Calculated properties

DFT-PBE run on GaS, neutral S vacancy in a sheet, 36-atom cell finished: calculated widest gap near the Fermi level = 1.029 eV, calculated gap between filled and empty levels = 1.029 eV
BLYP run on Sc2GaAlS6 (R3), neutral Ga-on-Sc antisite (site 1 of 2), 30-atom cell finished: calculated widest gap near the Fermi level = 1.265 eV, calculated gap between filled and empty levels = 1.265 eV
r²SCAN+D4 run on α-NaFeO2-type potassium bismuth sulfide, neutral bismuth vacancy, supercell size: 28 atoms finished: calculated widest gap near the Fermi level = 2.010 eV, calculated gap between filled and empty levels = 0.000 eV [observed: undoped KBiS2 (R-3m): band gap 1.55 eV (powder, diffuse reflectance)]
DFT-HSE06 run on hexagonal GST-147 finished: calculated widest gap near the Fermi level = 0.500 eV, calculated gap between filled and empty levels = 0.500 eV [observed: GeSb4Te7 (amorphous): optical gap 0.5 eV (film, optical transmission)]